First-principles data

Compound, Symmetry, measured, Functional, Cell volume per atom [A^3/atom]
C14H38N8NiO12, P-1, -, r2SCAN+rVV10, 8
La4Cu2In5, P2/m, -, r2SCAN, 27
C16H13N3O4, P-1, -, r2SCAN+rVV10, 9
C15H11ClLiN3O4, P-1, -, r2SCAN+rVV10, 10
Rb3Mo10O30, C2/m, -, r2SCAN+U, 15
Mg2Pt4Al3, Cmce, -, r2SCAN, 16
Sm3NS3, Pnma, -, r2SCAN, 22
Tl3Bi2CrS6, C2/m, -, r2SCAN+rVV10, 25
Ba3Zn2Ga9, Immm, -, r2SCAN, 23
NaMo6Se8, R-3, "volume 20.66 Å³/atom (300 K, diffraction)", r2SCAN, 21
Ba2MnPuO6, Fm-3m, -, r2SCAN+U, 14
HfTa2Nb, Immm, -, r2SCAN, 19
LaF3, Pnma, LaF3 (P-3c1): volume 13.74 Å³/atom (diffraction), r2SCAN, 14
BiSn2Te4, Fdd2, -, r2SCAN+rVV10, 34
NaCu2UI8, P-1, -, r2SCAN+U, 39
NaCa3MgFeSi4O14, P1, -, r2SCAN+U, 13